{"compound": "Ba8Sb3AsI4", "space_group": "R-3m", "method": "r2SCAN+rVV10", "V/N [A^3/atom]": 44.2}
{"compound": "EuZr4P6O24", "space_group": "#148", "method": "r²SCAN", "mean atoms-in-molecules (AIM) charge on Eu [e]": 1.73, "mean atoms-in-molecules (AIM) charge on Zr [e]": 2.82, "mean atoms-in-molecules (AIM) charge on P [e]": 3.91, "mean atoms-in-molecules (AIM) charge on O [e]": -1.52}
{"compound": "Ni2B", "space_group": "Fm-3m", "experimental value": "Ni2B (I4/mcm): density 8.03 g/cm³ (X-ray), bulk modulus 236.8 GPa (powder, high-pressure X-ray diffraction)", "method": "r²SCAN", "shear modulus of elasticity [GPa]": 82.6, "Young's modulus (Y) [GPa]": 223, "negative ratio of transverse to axial strain": 0.35, "density [g/cc]": 7.62, "bulk modulus −V(∂P/∂V) [GPa]": 248, "A^U": 3.9}
{"compound": "NiCoSi", "space_group": "#62", "method": "r²SCAN", "saturation magnetic polarisation Js [T]": 0.23, "spin polarization ratio at the Fermi level [%]": -37}
{"compound": "ZrMg2", "space_group": "#63", "method": "r²SCAN", "reflectivity for light of wavelength 450 nm [%]": 63, "reflectivity for light of wavelength 550 nm [%]": 62, "reflectivity for light of wavelength 633 nm [%]": 64, "reflectivity for light of wavelength 650 nm [%]": 64}
{"compound": "mitrofanovite Pt3Te4", "space_group": "#166", "method": "r2SCAN+rVV10", "compression modulus [GPa]": 66}
{"compound": "Sn2MgPbBr8", "space_group": "#10", "method": "r2SCAN+rVV10", "Pb 6s orbital occupancy per atom": 2.0, "normalized first moment of the occupied Pb 6s projected density of states about the VBM [eV]": -7.07, "Pb 6p orbital occupancy per atom": 1.4, "Sn 5s orbital occupancy per atom": 2.0, "normalized first moment of the occupied Sn 5s projected density of states about the VBM [eV]": -5.04, "Sn 5p orbital occupancy per atom": 1.4}
{"compound": "PtCs2ICl3", "space_group": "#38", "method": "r2SCAN with spin–orbit coupling", "spin splitting of the valence band [meV]": 9, "k-linear spin-splitting coefficient of the valence band [eV Å]": 0.10, "spin-splitting energy ΔE (CB) [meV]": 0.00}
{"compound": "CuPdIrZr", "space_group": "#47", "method": "r²SCAN", "average interband ε₂ between 800 and 2500 nm": 19}
{"compound": "SnY2N", "space_group": "#166", "method": "r²SCAN", "electronic DOS at the Fermi energy [per eV per atom]": 0.27}
{"compound": "Cs2PoBr4Cl2", "space_group": "#139", "method": "r2SCAN+rVV10", "energy above the hull (EAH) [meV atom⁻¹]": 4, "E_coh per atom [eV/atom]": 2.84, "density [g/cc]": 4.56, "formation energy with SOC [eV/atom]": -1.394}
{"compound": "ordered Ta0.5Nb0.5Ru", "space_group": "#123", "method": "r²SCAN", "stiffness coefficient c11 [GPa]": 436, "stiffness coefficient c12 [GPa]": 142, "stiffness coefficient c13 [GPa]": 182, "stiffness coefficient c33 [GPa]": 355, "stiffness coefficient c44 [GPa]": 74.4, "stiffness coefficient c66 [GPa]": 73.2}